Relaxed structures from a DFT study of interstitial B in ZrO2 (P21/c)

They can include metastable forms and reference structures, such as a clean host or a free molecule. Learned potentials proposed many of the starting structures, and made any amorphous part.

A periodic cell (BO48Zr24, charge -3), relaxed in r2SCAN with forces of up to 0.18 eV/Å left:
73
Lattice="6.0144 -5.2253 -5.2696 6.0144 5.2253 -5.2696 3.4302 0 10.5104" pbc="T T T"
O 8.484 0.749 -7.056
Zr 10.27 -0.269 -6.777
Zr 7.354 2.359 -6.39
O 9.068 -1.859 -6.139
O 10.948 1.225 -5.412
O 11.378 -1.299 -5.151
O 6.192 -1.158 -5.207
O 6.324 3.956 -5.184
O 8.131 1.681 -4.521
O 7.631 -3.033 -4.325
Zr 9.603 -2.682 -4.22
Zr 4.751 2.841 -4.133
Zr 12.034 0.169 -3.757
Zr 6.955 0.222 -3.73
O 8.743 -0.861 -3.474
O 10.529 1.378 -2.776
O 5.3 -3.864 -2.738
O 5.384 1.367 -2.733
O 5.839 -1.316 -2.541
O 5.827 3.91 -2.517
O 11.11 -1.184 -2.391
O 7.697 -4.357 -1.874
O 7.726 0.899 -1.853
O 12.875 0.916 -1.851
O 2.433 0.884 -1.775
Zr 9.444 -0.223 -1.569
Zr 14.577 -0.214 -1.572
Zr 4.143 -0.213 -1.376
Zr 6.485 -2.834 -1.175
Zr 6.544 2.427 -1.097
O 3.173 -1.974 -0.993
O 8.272 -1.778 -0.884
O 8.241 3.536 -0.796
O 4.982 1.34 -0.138
O 10.094 1.267 -0.14
O 5.592 -1.34 0.033
O 10.539 -1.26 0.145
O 7.245 -3.53 0.76
O 7.281 1.715 0.791
O 12.401 1.758 0.842
Zr 3.91 -2.391 0.994
Zr 8.977 2.857 1.047
Zr 8.916 -2.397 1.063
B 3.264 -0.111 1.144
Zr 5.926 0.207 1.529
Zr 11.227 0.225 1.515
Zr 0.971 0.264 1.462
O 7.745 -0.888 1.8
O 12.953 -0.877 1.789
O 7.784 4.335 1.813
O 2.473 -1.179 1.9
O 9.605 -3.871 2.472
O 9.647 1.353 2.491
O 10.079 -1.336 2.708
O 4.64 1.601 2.658
O 10.137 3.886 2.707
O 5.069 -1.368 2.761
O 6.812 0.892 3.474
Zr 3.453 -0.129 3.581
Zr 8.49 -0.18 3.696
Zr 10.665 -2.772 4.1
Zr 5.647 -2.833 4.15
Zr 5.665 2.481 4.221
O 7.366 -1.734 4.45
O 7.416 3.517 4.471
O 9.128 -3.965 5.079
O 9.185 1.317 5.125
O 4.083 1.281 5.166
O 4.59 -1.265 5.362
O 6.42 1.768 6.125
Zr 8.133 -2.348 6.385
Zr 5.202 0.228 6.761
O 6.927 -0.84 7.084

A periodic cell (BO48Zr24, charge -2, atomic moments summing to 0.7 μB), relaxed in r2SCAN with forces of up to 0.21 eV/Å left:
73
Lattice="6.0144 -5.2253 -5.2696 6.0144 5.2253 -5.2696 3.4302 0 10.5104" pbc="T T T"
O 8.479 0.876 -7.024
Zr 10.195 -0.22 -6.648
Zr 7.367 -2.869 -6.386
Zr 7.304 2.455 -6.373
O 9.194 -1.955 -6.236
O 10.999 1.336 -5.404
O 11.636 -1.354 -5.237
O 6.306 -1.269 -5.182
O 6.203 4.053 -5.202
O 8.136 -3.555 -4.531
Zr 9.949 -2.447 -4.273
O 7.783 2.175 -4.344
B 9.209 -0.232 -4.167
Zr 9.738 2.765 -4.174
Zr 11.96 0.181 -3.768
Zr 6.988 0.263 -3.801
O 8.493 -1.227 -3.381
O 5.367 -3.858 -2.739
O 5.333 1.382 -2.742
O 10.573 1.465 -2.676
O 11.036 -1.365 -2.506
O 5.829 -1.322 -2.52
O 5.853 3.915 -2.542
O 7.721 0.838 -1.871
O 7.715 -4.326 -1.84
O 2.495 0.779 -1.816
O 12.819 0.871 -1.822
Zr 9.453 -0.198 -1.563
Zr 14.524 -0.195 -1.58
Zr 4.275 -0.24 -1.54
Zr 6.523 2.392 -1.181
Zr 6.524 -2.816 -1.109
O 3.1 -1.806 -0.872
O 8.3 3.441 -0.896
O 8.229 -1.699 -0.778
O 4.974 1.218 -0.146
O 10.096 1.258 -0.116
O 5.379 -1.287 0.119
O 10.583 -1.267 0.102
O 7.27 -3.516 0.806
O 7.281 1.693 0.765
O 12.416 1.764 0.832
Zr 8.973 -2.398 1.079
Zr 8.957 2.833 1.068
Zr 0.908 0.238 1.528
Zr 6.072 0.181 1.51
Zr 11.231 0.225 1.519
O 7.802 -0.893 1.821
O 2.714 -0.788 1.778
O 12.952 -0.838 1.824
O 7.762 4.325 1.792
O 9.646 -3.884 2.494
O 4.547 1.343 2.503
O 9.626 1.352 2.484
O 10.145 -1.348 2.719
O 10.106 3.89 2.706
O 4.999 -1.309 2.753
O 6.846 0.871 3.441
Zr 3.422 -0.206 3.701
Zr 8.581 -0.218 3.72
Zr 5.655 -2.8 4.17
Zr 5.657 2.386 4.155
O 7.395 -1.733 4.435
O 7.363 3.49 4.442
O 9.185 -3.917 5.121
O 4.075 1.27 5.131
O 9.167 1.274 5.102
O 4.554 -1.262 5.373
O 6.387 1.766 6.101
Zr 8.16 -2.385 6.36
Zr 8.135 2.877 6.379
Zr 5.218 0.217 6.773
O 6.953 -0.86 7.029

A periodic cell (BO48Zr24, charge -3), relaxed in r2SCAN with forces of up to 0.29 eV/Å left:
73
Lattice="6.0144 -5.2253 -5.2696 6.0144 5.2253 -5.2696 3.4302 0 10.5104" pbc="T T T"
O 8.492 0.861 -7.047
Zr 10.265 -0.219 -6.775
Zr 7.346 -2.836 -6.396
Zr 7.352 2.421 -6.341
O 9.067 -1.744 -6.086
O 6.262 -1.205 -5.329
O 10.871 1.251 -5.335
O 11.424 -1.272 -5.156
O 6.223 4.015 -5.113
O 8.253 -3.638 -4.59
O 8.031 1.835 -4.426
Zr 9.839 -2.398 -4.201
Zr 4.717 -2.37 -4.13
Zr 9.773 2.864 -4.126
Zr 6.928 0.145 -3.783
Zr 6.901 -4.904 -3.692
Zr 12.037 0.24 -3.73
O 8.846 -0.714 -3.552
O 6.76 -2.192 -3.153
O 5.328 1.427 -2.76
O 5.196 -4.038 -2.739
O 10.523 1.396 -2.719
B 5.859 -1.328 -2.513
O 11.02 -1.338 -2.514
O 5.829 3.886 -2.501
O 7.758 0.945 -1.858
O 2.514 0.962 -1.916
O 7.644 -4.395 -1.779
O 12.815 0.893 -1.801
Zr 4.289 -0.271 -1.618
Zr 9.409 -0.197 -1.552
Zr 14.543 -0.198 -1.523
Zr 6.442 -2.825 -1.063
Zr 6.485 2.365 -1.142
O 2.994 -1.691 -0.752
O 8.238 -1.709 -0.803
O 8.193 3.494 -0.787
O 4.954 1.28 -0.124
O 10.049 1.278 -0.121
O 10.57 -1.249 0.096
O 5.325 -1.279 0.246
O 7.254 1.709 0.8
O 12.376 1.725 0.804
O 7.234 -3.48 0.875
Zr 8.962 -2.369 1.082
Zr 8.94 2.842 1.109
Zr 6.013 0.225 1.518
Zr 11.214 0.232 1.515
O 7.755 -0.872 1.809
O 12.894 -0.92 1.825
O 7.751 4.351 1.826
O 2.592 -0.872 1.886
O 9.574 -3.873 2.503
O 9.624 1.349 2.489
O 4.457 1.363 2.516
O 10.102 -1.352 2.669
O 4.938 -1.304 2.808
O 10.059 3.895 2.766
O 6.804 0.915 3.415
Zr 8.538 -0.198 3.695
Zr 3.351 -0.214 3.761
Zr 5.623 -2.803 4.189
Zr 5.625 2.403 4.153
O 7.342 3.516 4.44
O 7.309 -1.669 4.453
O 9.229 -3.926 5.129
O 4.034 1.296 5.139
O 9.165 1.305 5.109
O 4.476 -1.263 5.395
O 6.391 1.726 6.026
Zr 8.13 2.851 6.369
Zr 5.184 0.242 6.79
O 6.73 -0.961 7.08

A periodic cell (BO48Zr24, charge +3), relaxed in r2SCAN with forces of up to 0.30 eV/Å left:
73
Lattice="6.0144 -5.2253 -5.2696 6.0144 5.2253 -5.2696 3.4302 0 10.5104" pbc="T T T"
O 8.471 0.819 -7.046
Zr 10.205 -0.227 -6.802
Zr 7.333 2.399 -6.371
O 9.092 -1.774 -6.052
O 10.937 1.247 -5.383
O 6.29 -1.289 -5.189
O 11.439 -1.293 -5.199
O 6.241 3.948 -5.159
O 8.217 -3.608 -4.415
O 8.071 1.853 -4.371
Zr 9.912 2.73 -4.251
Zr 9.931 -2.197 -4.11
Zr 12.135 0.239 -3.751
Zr 6.693 -5.057 -3.711
Zr 6.902 0.224 -3.742
O 8.669 -0.819 -3.489
O 5.288 -3.881 -2.75
O 10.526 1.346 -2.765
O 5.33 1.34 -2.664
O 5.856 -1.378 -2.602
O 5.821 3.888 -2.554
O 11.025 -1.288 -2.529
O 7.646 -4.444 -1.873
O 12.857 0.888 -1.856
O 2.498 0.82 -1.802
O 7.659 0.824 -1.815
Zr 4.25 -0.333 -1.652
Zr 14.564 -0.227 -1.567
Zr 9.417 -0.198 -1.522
Zr 6.606 2.446 -1.179
Zr 6.53 -2.834 -1.135
O 8.286 3.444 -0.99
O 3.121 -1.857 -0.908
O 8.276 -1.79 -0.888
O 10.04 1.274 -0.128
O 5.467 -1.309 0.046
O 10.563 -1.265 0.09
O 4.37 0.954 0.16
O 7.059 1.762 0.733
O 7.269 -3.483 0.769
B 3.182 0.632 0.829
O 12.39 1.724 0.769
Zr 8.993 -2.399 1.072
Zr 8.966 2.795 1.084
O 2.819 -0.554 1.432
Zr 11.209 0.215 1.501
Zr 6.09 0.144 1.576
O 7.811 -0.867 1.779
O 12.948 -0.874 1.795
O 7.811 4.332 1.763
O 9.63 -3.883 2.498
O 9.601 1.341 2.489
O 4.441 1.41 2.557
O 10.125 -1.361 2.706
O 4.883 -1.331 2.707
O 10.11 3.856 2.719
O 6.791 0.843 3.439
Zr 8.562 -0.223 3.723
Zr 3.437 -0.134 3.774
Zr 5.616 -2.835 4.139
Zr 10.778 -2.814 4.07
Zr 5.645 2.413 4.161
O 7.355 -1.745 4.395
O 7.373 3.468 4.423
O 9.264 -3.952 5.15
O 9.201 1.25 5.164
O 4.057 1.258 5.163
O 4.494 -1.28 5.371
O 6.359 1.736 6.076
Zr 8.105 -2.4 6.286
Zr 8.077 2.789 6.344
Zr 5.171 0.198 6.787
O 6.921 -0.889 7.006

A periodic cell (BO48Zr24, charge -1), relaxed in r2SCAN with forces of up to 0.14 eV/Å left:
73
Lattice="6.0144 -5.2253 -5.2696 6.0144 5.2253 -5.2696 3.4302 0 10.5104" pbc="T T T"
O 8.504 0.812 -7.07
Zr 10.281 -0.217 -6.798
Zr 7.354 2.37 -6.363
Zr 7.329 -2.776 -6.337
O 9.105 -1.743 -6.097
O 10.989 1.235 -5.397
O 11.424 -1.258 -5.155
O 6.209 -1.195 -5.168
O 6.234 3.951 -5.155
O 8.113 1.746 -4.465
O 7.901 -3.131 -4.307
Zr 9.973 2.763 -4.256
Zr 9.788 -2.365 -4.16
Zr 6.881 -4.966 -3.778
Zr 12.112 0.201 -3.756
Zr 6.915 0.249 -3.725
O 8.728 -0.741 -3.484
O 5.304 -3.823 -2.735
O 10.57 1.337 -2.746
O 5.357 1.376 -2.732
O 10.997 -1.362 -2.533
O 5.851 -1.301 -2.533
O 5.818 3.91 -2.517
O 7.699 -4.405 -1.861
O 7.696 0.888 -1.807
O 12.86 0.887 -1.827
O 2.519 0.976 -1.831
Zr 9.426 -0.196 -1.55
Zr 14.58 -0.215 -1.537
Zr 4.179 -0.188 -1.376
Zr 6.535 -2.819 -1.177
Zr 6.507 2.414 -1.112
O 3.165 -1.937 -0.917
O 8.308 -1.785 -0.891
O 8.239 3.504 -0.808
O 10.08 1.279 -0.128
O 4.983 1.351 -0.117
O 5.639 -1.349 0.055
O 10.568 -1.26 0.112
B 3.011 -0.335 0.739
O 7.292 -3.526 0.769
O 7.267 1.725 0.812
O 12.395 1.76 0.817
Zr 8.967 -2.381 1.087
Zr 8.976 2.818 1.1
Zr 5.986 0.191 1.48
Zr 11.225 0.222 1.514
O 2.516 -1.046 1.827
O 7.771 -0.891 1.802
O 12.95 -0.863 1.781
O 7.813 4.34 1.817
O 9.625 -3.871 2.496
O 4.401 1.318 2.491
O 9.633 1.348 2.506
O 4.949 -1.332 2.744
O 10.102 -1.329 2.737
O 10.145 3.886 2.751
O 6.773 0.881 3.405
Zr 8.515 -0.196 3.705
Zr 3.422 -0.209 3.799
Zr 5.637 2.402 4.144
Zr 5.647 -2.832 4.16
O 7.351 3.492 4.426
O 7.332 -1.697 4.457
O 9.177 -3.941 5.116
O 4.071 1.261 5.147
O 9.184 1.294 5.13
O 4.547 -1.261 5.391
O 6.393 1.739 6.048
Zr 8.108 -2.325 6.391
Zr 8.118 2.832 6.361
Zr 5.209 0.24 6.81
O 6.91 -0.852 7.124

A periodic cell (BO96Zr48, charge -1), relaxed in r2SCAN with forces of up to 0.10 eV/Å left:
145
Lattice="-4.2916 10.4506 -5.2504 -4.2916 -10.4506 -5.2504 -6.8758 0 10.5295" pbc="T T T"
Zr -7.737 0.251 -9.013
O -8.805 -1.335 -7.75
O -6.932 -4.336 -7.064
O -6.934 0.829 -7.078
Zr -10.355 -0.21 -6.759
Zr -8.104 2.386 -6.371
Zr -8.127 -2.819 -6.35
O -6.388 -1.73 -6.057
O -6.359 3.462 -6.104
O -4.568 -9.179 -5.386
O -4.542 -3.92 -5.375
O -4.54 1.262 -5.362
O -4.543 6.487 -5.362
O -9.683 1.265 -5.348
O -9.213 -1.267 -5.122
O -7.366 -3.478 -4.429
O -7.359 1.74 -4.442
O -7.367 6.974 -4.421
Zr -5.625 -7.592 -4.148
Zr -10.8 -2.359 -4.1
Zr -5.635 -2.39 -4.14
Zr -5.635 2.836 -4.15
Zr -5.635 8.062 -4.144
Zr -8.547 -5.008 -3.727
Zr -3.39 -4.983 -3.731
Zr -8.569 0.216 -3.696
Zr -3.385 0.225 -3.715
Zr -8.547 5.443 -3.72
Zr -3.381 5.453 -3.736
O -6.805 4.365 -3.452
O -6.806 -6.093 -3.446
O -11.99 -0.86 -3.384
O -6.81 -0.86 -3.443
O -5.02 -9.051 -2.711
O -10.121 -3.888 -2.737
O -4.967 -3.869 -2.737
O -10.12 1.352 -2.707
O -4.964 1.354 -2.742
O -4.965 6.576 -2.74
O -4.461 -6.542 -2.515
O -9.642 -1.338 -2.502
O -4.48 -1.337 -2.509
O -9.617 3.89 -2.5
O -4.487 3.887 -2.51
O -7.773 -4.38 -1.82
O -2.649 -4.357 -1.787
O -7.775 0.873 -1.8
O -2.645 0.868 -1.804
O -12.953 0.956 -1.813
O -7.789 6.103 -1.795
Zr -6.049 -5.452 -1.518
Zr -6.053 -0.218 -1.517
Zr -6.052 5.016 -1.515
Zr -11.292 -0.202 -1.363
Zr -8.944 -2.832 -1.133
Zr -3.831 -2.826 -1.092
Zr -8.963 2.395 -1.091
Zr -3.817 2.404 -1.099
Zr -8.976 7.629 -1.081
O -12.297 -1.963 -0.919
O -7.234 -6.972 -0.809
O -7.18 -1.786 -0.845
O -2.101 -1.743 -0.822
O -7.229 3.489 -0.812
O -2.094 3.495 -0.833
O -7.254 8.726 -0.786
O -10.492 -4.016 -0.114
O -5.388 -3.971 -0.103
O -10.496 1.343 -0.091
O -5.391 1.271 -0.112
O -10.553 6.509 -0.095
O -5.399 6.502 -0.11
O -10.063 -6.519 0.134
O -4.901 -6.508 0.118
O -9.842 -1.351 0.083
O -4.903 -1.264 0.129
O -10.066 3.978 0.127
O -4.909 3.96 0.118
O -8.213 -8.713 0.815
O -13.35 -3.518 0.813
O -8.189 -3.518 0.821
B -12.478 -0.345 0.761
O -8.209 1.723 0.835
O -3.071 1.756 0.825
O -8.23 6.973 0.848
Zr -11.51 -2.473 1.029
O -13.592 2.09 0.989
Zr -6.474 -7.639 1.119
Zr -6.495 -2.389 1.112
Zr -11.703 2.848 1.128
Zr -6.498 2.817 1.105
Zr -9.368 -5.035 1.543
Zr -9.473 0.185 1.505
Zr -4.252 0.227 1.529
Zr -9.409 5.436 1.536
O -7.652 -6.116 1.833
O -7.684 -0.879 1.816
O -2.524 -0.863 1.813
O -7.668 4.351 1.806
O -12.761 4.491 1.799
O -12.961 -1.059 1.854
O -10.93 -3.903 2.537
O -5.821 -3.877 2.526
O -11.066 1.31 2.518
O -5.832 1.344 2.521
O -10.973 6.581 2.538
O -5.344 3.875 2.746
O -10.496 -6.571 2.762
O -10.528 -1.341 2.759
O -5.347 -1.341 2.755
O -10.511 3.852 2.754
O -10.491 9.109 2.767
O -8.694 0.857 3.442
O -8.629 -4.358 3.473
O -3.509 0.866 3.451
O -8.685 6.016 3.469
Zr -12.075 -5.421 3.74
Zr -6.933 -0.214 3.723
Zr -6.923 4.983 3.731
Zr -6.899 -5.444 3.753
Zr -12.062 -0.216 3.819
Zr -12.072 5.018 3.75
Zr -9.854 -8.017 4.194
Zr -9.83 -2.834 4.163
Zr -9.839 2.389 4.158
Zr -4.681 2.39 4.161
Zr -9.834 7.589 4.165
O -8.092 -6.969 4.446
O -8.107 -1.733 4.449
O -8.097 3.452 4.439
O -6.264 1.266 5.145
O -10.975 -6.421 5.37
O -10.93 -1.257 5.4
O -5.783 -1.26 5.38
O -10.927 3.952 5.389
O -10.956 9.164 5.381
O -9.1 -3.44 6.098
O -9.092 1.744 6.086
Zr -7.342 -2.385 6.371
Zr -7.35 2.823 6.375
Zr -5.109 0.232 6.799
O -8.529 -0.864 7.08
O -8.53 4.353 7.075
O -6.709 1.342 7.777
Zr -7.778 -0.223 9.003

A periodic cell (BO96Zr48, charge -3), relaxed in r2SCAN with forces of up to 0.12 eV/Å left:
145
Lattice="-4.2916 10.4506 -5.2504 -4.2916 -10.4506 -5.2504 -6.8758 0 10.5295" pbc="T T T"
Zr -7.588 0.236 -9.033
O -8.815 -1.335 -7.752
O -6.934 -4.333 -7.064
O -6.964 0.846 -7.064
Zr -10.337 -0.207 -6.769
Zr -8.126 2.381 -6.359
Zr -8.091 -2.785 -6.337
O -6.367 3.45 -6.1
O -6.406 -1.705 -5.989
O -4.584 -9.193 -5.394
O -4.549 -3.923 -5.361
O -4.562 6.489 -5.363
O -9.703 1.266 -5.327
O -4.536 1.282 -5.322
O -9.218 -1.257 -5.115
O -7.357 -3.484 -4.412
O -7.385 1.754 -4.413
O -7.368 6.991 -4.405
Zr -5.624 -2.348 -4.162
Zr -5.634 2.807 -4.151
Zr -5.603 -7.622 -4.142
Zr -10.806 -2.359 -4.098
Zr -5.612 8.074 -4.144
Zr -8.54 -5.006 -3.729
Zr -3.397 -4.985 -3.724
Zr -8.581 0.216 -3.673
Zr -3.404 0.216 -3.741
Zr -8.542 5.449 -3.707
Zr -3.392 5.456 -3.736
O -6.802 -6.102 -3.444
O -6.826 -0.852 -3.407
O -11.976 -0.831 -3.398
O -6.799 4.376 -3.45
O -5.022 -9.061 -2.696
O -10.118 -3.883 -2.737
O -4.973 -3.865 -2.726
O -4.979 1.346 -2.718
O -10.135 1.356 -2.677
O -4.963 6.579 -2.742
O -4.469 -6.547 -2.51
O -9.641 -1.341 -2.504
O -4.48 -1.332 -2.503
O -9.618 3.887 -2.483
O -4.491 3.874 -2.502
O -7.788 -4.388 -1.801
O -2.662 -4.366 -1.776
O -2.659 0.848 -1.79
O -7.794 0.864 -1.768
O -7.79 6.096 -1.777
O -13.019 0.876 -1.733
Zr -6.055 -5.445 -1.516
Zr -6.061 -0.216 -1.505
Zr -6.046 5.015 -1.51
Zr -11.339 -0.236 -1.316
Zr -8.964 -2.819 -1.12
Zr -3.834 -2.828 -1.086
Zr -3.815 2.394 -1.091
Zr -8.975 7.627 -1.069
O -12.272 -2.017 -0.988
Zr -8.981 2.387 -1.049
O -7.229 -6.978 -0.801
O -7.186 -1.792 -0.831
O -2.09 -1.75 -0.825
O -7.233 3.483 -0.811
O -2.098 3.484 -0.833
O -7.249 8.72 -0.789
O -10.491 -4.01 -0.114
O -5.389 -3.969 -0.093
O -10.533 1.327 -0.06
O -5.396 1.268 -0.092
O -10.547 6.486 -0.085
O -5.39 6.503 -0.108
O -10.039 -6.507 0.146
O -4.907 -6.499 0.129
O -9.885 -1.342 0.077
O -4.907 -1.262 0.132
O -10.1 3.944 0.15
O -4.912 3.959 0.122
O -8.197 -3.505 0.841
O -3.073 1.76 0.84
O -8.223 -8.694 0.858
O -8.229 1.733 0.86
O -8.242 6.984 0.866
Zr -11.569 -2.429 1.032
O -13.716 2.165 0.968
Zr -6.474 -7.632 1.139
Zr -6.504 -2.382 1.131
Zr -6.516 2.809 1.113
B -12.253 -0.213 1.218
Zr -11.761 2.741 1.157
Zr -9.38 -5.014 1.548
Zr -4.254 0.224 1.542
Zr -9.43 5.41 1.548
Zr -9.55 0.17 1.577
O -7.65 -6.103 1.836
O -7.678 -0.87 1.819
O -2.528 -0.86 1.807
O -7.654 4.368 1.795
O -12.778 4.459 1.8
O -13.036 -1.308 2.001
O -10.95 -3.908 2.536
O -5.827 -3.881 2.543
O -5.827 1.343 2.535
O -10.984 6.593 2.542
O -10.857 1.525 2.678
O -10.504 -6.566 2.757
O -10.385 -1.406 2.799
O -5.333 -1.346 2.756
O -10.502 3.942 2.79
O -5.343 3.871 2.755
O -10.49 9.11 2.755
O -8.65 -4.399 3.501
O -8.655 0.841 3.525
O -3.51 0.865 3.468
O -8.69 5.989 3.462
Zr -12.061 -0.165 3.596
Zr -12.086 -5.41 3.74
Zr -6.945 -0.215 3.734
Zr -12.075 5.009 3.748
Zr -6.91 5.002 3.735
Zr -6.914 -5.465 3.771
Zr -9.891 -8.008 4.181
Zr -9.836 -2.837 4.189
Zr -9.819 2.435 4.224
Zr -4.681 2.394 4.174
Zr -9.831 7.577 4.156
O -8.089 -7.035 4.427
O -8.059 -1.792 4.446
O -8.049 3.464 4.45
O -6.247 1.267 5.16
O -10.997 -6.403 5.355
O -10.884 -1.273 5.4
O -5.765 -1.26 5.387
O -10.933 3.965 5.406
O -10.911 9.154 5.359
O -9.054 6.864 6.008
O -9.094 -3.449 6.136
O -9.079 1.762 6.139
Zr -7.342 -2.383 6.377
Zr -7.338 2.832 6.385
Zr -5.112 0.221 6.806
O -8.518 -0.847 7.063
O -8.539 4.347 7.086
O -6.714 1.347 7.776
Zr -7.777 -0.225 9

A periodic cell (BO96Zr48, charge -2, atomic moments summing to 0.7 μB), relaxed in r2SCAN:
145
Lattice="-4.2916 10.4506 -5.2504 -4.2916 -10.4506 -5.2504 -6.8758 0 10.5295" pbc="T T T"
Zr -7.681 0.226 -8.995
O -8.78 -1.346 -7.76
O -6.94 -4.363 -7.057
O -6.927 0.904 -7.078
Zr -10.34 -0.211 -6.768
Zr -8.105 -2.826 -6.35
Zr -8.109 2.425 -6.348
O -6.39 -1.732 -6.086
O -6.405 3.525 -6.009
O -4.553 -9.185 -5.371
O -4.584 -3.962 -5.391
O -9.682 1.278 -5.368
O -4.547 1.315 -5.377
O -4.543 6.496 -5.351
O -9.203 -1.267 -5.134
O -7.358 -3.469 -4.423
O -7.355 1.737 -4.429
O -7.369 6.967 -4.433
Zr -5.606 -2.386 -4.152
Zr -5.628 2.858 -4.152
Zr -5.634 8.048 -4.155
Zr -5.616 -7.601 -4.149
Zr -10.8 -2.415 -4.146
Zr -3.358 -4.973 -3.772
Zr -8.54 -4.998 -3.717
Zr -8.538 0.215 -3.734
Zr -3.393 0.243 -3.734
Zr -8.574 5.441 -3.687
Zr -3.394 5.449 -3.736
O -11.957 -0.875 -3.455
O -6.818 -6.088 -3.44
O -6.802 -0.879 -3.445
O -6.823 4.362 -3.42
O -4.961 -9.096 -2.748
O -10.117 -3.882 -2.726
O -5.007 -3.832 -2.703
O -10.111 1.34 -2.747
O -4.968 1.357 -2.736
O -4.97 6.575 -2.737
O -4.52 -6.557 -2.503
O -9.633 -1.353 -2.503
O -4.462 -1.317 -2.517
O -9.646 3.889 -2.502
O -4.479 3.891 -2.51
O -7.799 -4.356 -1.79
O -2.646 -4.378 -1.824
O -12.965 0.794 -1.812
O -7.774 0.844 -1.817
O -2.65 0.873 -1.794
O -7.782 6.098 -1.791
Zr -6.052 -5.433 -1.518
Zr -11.205 -0.229 -1.529
Zr -6.051 -0.225 -1.52
Zr -6.055 5.009 -1.516
Zr -8.973 -2.832 -1.082
Zr -3.825 -2.839 -1.112
Zr -8.95 2.399 -1.13
Zr -3.827 2.399 -1.091
Zr -8.974 7.615 -1.072
O -2.077 -1.761 -0.852
O -12.293 3.26 -0.943
O -7.252 -6.948 -0.789
O -12.363 -1.759 -0.81
O -7.232 -1.75 -0.803
O -7.182 3.44 -0.839
O -2.093 3.488 -0.82
O -7.235 8.715 -0.813
O -10.543 -3.96 -0.098
O -5.402 -3.959 -0.087
O -10.486 1.214 -0.125
O -5.383 1.257 -0.104
O -5.391 6.495 -0.107
O -10.514 6.557 -0.083
O -10.061 -6.485 0.133
O -4.924 -6.488 0.131
O -10.05 -1.287 0.135
O -4.903 -1.277 0.121
O -9.864 3.88 0.073
O -4.904 3.964 0.128
O -13.332 1.628 0.749
O -8.233 -8.7 0.846
O -13.374 -3.477 0.848
O -8.189 1.713 0.824
O -3.068 1.756 0.832
O -8.216 6.943 0.838
O -8.222 -3.474 0.853
Zr -11.546 2.768 1.027
Zr -6.512 -7.587 1.143
Zr -11.635 -2.398 1.123
Zr -6.472 -2.408 1.129
Zr -6.498 2.842 1.119
B -12.324 4.965 1.156
Zr -9.37 0.201 1.537
Zr -4.25 0.225 1.533
Zr -9.514 5.403 1.539
Zr -9.4 -5.004 1.558
O -12.832 -0.888 1.835
O -7.649 -0.882 1.83
O -2.513 -0.86 1.798
O -7.686 4.346 1.815
O -7.685 -6.067 1.861
O -13.032 3.954 1.937
O -10.998 -3.877 2.525
O -10.935 1.32 2.529
O -5.823 1.346 2.53
O -5.838 -3.874 2.557
O -10.918 6.679 2.614
O -10.492 -6.567 2.754
O -10.5 -1.338 2.75
O -5.324 -1.336 2.756
O -10.461 3.856 2.785
O -5.342 3.883 2.752
O -8.711 -4.353 3.527
O -8.638 0.847 3.483
O -3.493 0.879 3.456
O -8.657 6.081 3.473
Zr -12.067 -5.448 3.747
Zr -12.083 -0.187 3.734
Zr -12.068 5.029 3.719
Zr -6.939 5.013 3.726
Zr -6.906 -0.233 3.76
Zr -7.005 -5.454 3.908
Zr -9.828 -8.096 4.153
Zr -9.878 -2.782 4.179
Zr -9.832 2.391 4.171
Zr -4.681 2.402 4.17
Zr -9.825 7.638 4.178
O -8.088 -1.793 4.419
O -8.083 3.467 4.447
O -6.259 1.272 5.155
O -10.995 -1.173 5.348
O -10.914 -6.51 5.361
O -5.804 -1.271 5.387
O -10.912 3.967 5.389
O -10.931 9.181 5.391
O -9.096 1.777 6.108
O -9.404 -3.063 6.209
Zr -7.456 -2.446 6.384
Zr -7.341 2.844 6.37
Zr -5.133 0.193 6.783
O -8.48 -0.759 7.044
O -8.527 4.366 7.071
O -6.684 1.363 7.785
O -6.217 -1.317 8.016
Zr -7.782 -0.211 8.994

A periodic cell (BO48Zr24, charge -1), relaxed in r2SCAN with forces of up to 0.20 eV/Å left:
73
Lattice="6.0144 -5.2253 -5.2696 6.0144 5.2253 -5.2696 3.4302 0 10.5104" pbc="T T T"
O 8.54 0.863 -7.179
Zr 10.27 -0.284 -6.815
Zr 7.348 -2.849 -6.357
Zr 7.361 2.356 -6.425
O 9.021 -1.705 -6.056
O 10.916 1.225 -5.41
O 6.266 -1.274 -5.17
O 11.371 -1.267 -5.16
O 6.262 3.928 -5.13
O 8.151 1.609 -4.637
O 8.08 -3.52 -4.452
Zr 9.771 2.791 -4.161
Zr 9.829 -2.371 -4.135
Zr 6.936 0.211 -3.76
Zr 12.09 0.192 -3.76
O 8.585 -0.953 -3.368
O 5.331 -3.918 -2.761
O 10.57 1.366 -2.793
O 5.36 1.255 -2.744
O 5.837 -1.382 -2.504
O 11.02 -1.327 -2.542
O 5.805 3.801 -2.49
O 7.873 1.193 -2.147
O 7.655 -4.346 -1.792
O 12.833 0.835 -1.807
O 2.538 0.878 -1.823
Zr 4.259 -0.24 -1.516
Zr 14.56 -0.237 -1.541
Zr 9.393 -0.075 -1.516
Zr 6.403 -2.88 -1.096
Zr 6.564 2.232 -0.992
O 3.006 -1.731 -0.836
O 8.216 3.486 -0.763
O 8.056 -1.629 -0.714
O 4.792 1.281 -0.101
O 10.211 1.383 -0.134
O 5.249 -1.357 0.128
O 10.6 -1.315 0.078
B 7.817 -0.356 0.124
O 7.236 -3.446 0.839
O 12.464 1.732 0.776
Zr 9.056 -2.479 1.088
O 7.065 2.026 1.073
Zr 8.956 2.841 1.105
Zr 0.898 0.191 1.543
Zr 5.957 0.24 1.475
Zr 11.214 0.218 1.452
O 7.789 -0.783 1.577
O 12.939 -0.917 1.765
O 7.878 4.467 1.783
O 2.589 -0.929 1.856
O 9.666 -3.896 2.515
O 9.604 1.309 2.469
O 4.388 1.38 2.555
O 10.064 -1.357 2.691
O 4.931 -1.33 2.745
O 10.129 3.859 2.72
O 6.764 0.791 3.456
Zr 8.537 -0.181 3.709
Zr 3.38 -0.234 3.753
Zr 5.674 -2.804 4.108
Zr 5.63 2.406 4.11
O 7.427 -1.767 4.356
O 7.403 3.428 4.398
O 9.207 -3.978 5.128
O 9.189 1.248 5.109
O 4.03 1.286 5.157
O 4.565 -1.227 5.359
O 6.382 1.725 6.056
Zr 8.138 -2.412 6.337
Zr 8.128 2.794 6.37
Zr 5.229 0.201 6.777
O 6.947 -0.893 7.045
